Simulation summary

NbN (space group Pm-3m); r²SCAN; V/N: 13 Å^3/atom; vs measured: NbN (Fm-3m): volume 10.50 Å³/atom (diffraction)
Cd4SSe2Te (space group R3m), -1% biaxial strain in the (10-10) plane; MACE-MPA-0 (machine-learned potential); V/N: 30 Å^3/atom
Ru4Ni2Al5Ga (space group I4/mmm); GGA-PBEsol; V/N: 13 Å^3/atom
SnCdK2S4 (space group C2), -0.8% uniaxial strain along [010]; AM05; V/N: 29 Å^3/atom
Pt3Hf2Sc (space group P4/mmm); HSE; V/N: 19 Å^3/atom
TiSi (space group P4/mmm); r²SCAN; V/N: 14 Å^3/atom
InK4Br5 (space group I4/m); r²SCAN; V/N: 36 Å^3/atom
AlPdMg5 (space group P4/mmm); PBEsol+SOC; V/N: 20 Å^3/atom
TiRu2Ta (space group Fm-3m); GGA-PBEsol; V/N: 15 Å^3/atom
B2 AlNi (space group Pm-3m); SevenNet-0 (machine-learned potential); V/N: 12 Å^3/atom; vs measured: volume 11.96 Å³/atom (diffraction)
V2Al (space group Cmcm), +1% biaxial strain in the (010) plane; GGA-PBEsol; V/N: 14 Å^3/atom
Zr2Rh2AsP (space group P-4m2); r²SCAN; V/N: 18 Å^3/atom
InAg2NaCl6 (space group R3); LDA; V/N: 22 Å^3/atom
SnAl2Rh2 (space group P-3m1); MS-PBEl; V/N: 17 Å^3/atom
Ti4CAs2N (space group P-3m1); mBEEF; V/N: 13 Å^3/atom
Ga2In4As3Sb3 (space group P3m1); LDA; V/N: 29 Å^3/atom
W5Ti2 (space group R-3m); r2SCAN+SOC; V/N: 16 Å^3/atom
TiFeIrIn (space group F-43m); r²SCAN; V/N: 15 Å^3/atom
AlZn3Mg2 (space group R-3m), -1.6% biaxial strain in the (0001) plane; PET-OMAD-S (machine-learned potential); V/N: 16 Å^3/atom
Ca2SeF2 (space group I4/mmm); r2SCAN+SOC; V/N: 17 Å^3/atom
ZnPtNiTa (space group F222); HSE; V/N: 14 Å^3/atom
SiC (space group I212121), +0.5% biaxial strain in the (001) plane; PET-OMAD-S (machine-learned potential); V/N: 11 Å^3/atom; vs measured: unstrained SiC (R3m): volume 10.35 Å³/atom (diffraction)
BiPd4Pt (space group C2/m); MACE-MPA-0 (machine-learned potential); V/N: 17 Å^3/atom
Zn4CdSeTe4 (space group R3m); PET-MAD-S 1.6 (machine-learned potential); V/N: 29 Å^3/atom